First-principles data

Formula  Symmetry  observed  Functional  Remark  Bulk modulus B0 [GPa]
Cr2Pd3Pt3  Fmmm  -  DFT (r2SCAN)  -  195
Ga4NbO16Ta3  C2  -  MACE-MPA-0 (machine-learned potential)  -  182
TiMo5Al2  P-4m2  -  DFT-PBEsol  -  218
reidite (O4SiZr)  I41/a  O4SiZr (I41/amd): bulk modulus = 224.5 GPa (single crystal, isothermal)  DFT (r2SCAN)  -  247
ScCu5  F-43m  -  PET-MAD-S 1.6 (machine-learned potential)  -  114
Mo3Ta3V2  Immm  -  SevenNet-0 (machine-learned potential)  -  214
CdHg6Te8Zn  P1  -  Stillinger-Weber (force field)  -  44
AlPSZn  R3m  -  DFT-PBEsol  -  81
Rb2MgZnAu2Te4  C222  -  MACE-MPA-0 (machine-learned potential)  -  16
OSZn2  I-42d  -  SevenNet-0 (machine-learned potential)  -  82
Hf6VZn5  Cmmm  -  DFT (r2SCAN)  doubtful  123
In4GaAsSb4  Imm2  -  DFT-PBEsol  -  46
Al2O5SSi2  Cm  -  DFT-PBEsol  -  135
Ag7Al3  Pmm2  -  DFT-PBEsol  -  110
Al2AsIn2PSb2  Cmm2  -  MACE-MPA-0 (machine-learned potential)  -  56
Ag3AlAu4  P4/mmm  -  PET-OMat-S (machine-learned potential)  -  110
AlMoNiTa  F-43m  -  DFT-PBEsol  -  199
Au2Ag7PdSn2  Cm  -  MACE-MPA-0 (machine-learned potential)  -  78
Co2Mn5  C2/c  -  MEAM (force field)  -  156
CoRh2Ru  P4/mmm  -  DFT-PBEsol  -  279
BiGa2Ir4Nb4Sb  I-4  -  PBE0  -  194
Al5AsP3Sb  Cm  -  MACE-MPA-0 (machine-learned potential)  -  84
CGeV2  R3m  CGeV2 (MAX phase, P63/mmc): bulk modulus = 165 GPa  DFT-PBEsol  -  203
AlGa2In5Se4Te4  Pm  -  PET-MAD-S 1.6+D3(BJ) (machine-learned potential)  -  28